DFT results

* PbRuSe4 in #65: LDA net magnetic moment 0.00 μB per atom
* AlB2N3 in #44, +0.75% shear strain between [010] and [001]: HSE06@PBE calculated smallest direct gap 4.728 eV
* CN4Ta2W3 in #187, -2% biaxial strain in the (11-20) plane: PET-OMat-S (machine-learned potential) energy relative to the unstrained cell 18.16 meV/atom, mean in-plane stress, positive in tension -13.53 GPa
* Ge3Si in P-4m2: PBE formation energy 0.02 eV per atom
* B2 AlNi in #221: CHGNet 0.3.0 (machine-learned potential) longitudinal speed of sound in a polycrystal 5.655 km/s, transverse speed of sound in a polycrystal 1.951 km/s, elastic Debye temperature 288.2 K
* Si2CGe in P-4m2, -1% biaxial strain in the (001) plane: PET-OMAD-S (machine-learned potential) (remark: without LO-TO splitting) highest zone-center phonon frequency 640 cm⁻¹
* CNNbW in #25, -3% biaxial strain in the (010) plane: PBEsol volume 10.1 Å³ per atom
* vacancy-ordered double perovskite Cl6Cs2W: PBE volume 32.8 Å³ per atom [measured: volume = 29.87 Å³/atom (293 K, diffraction)]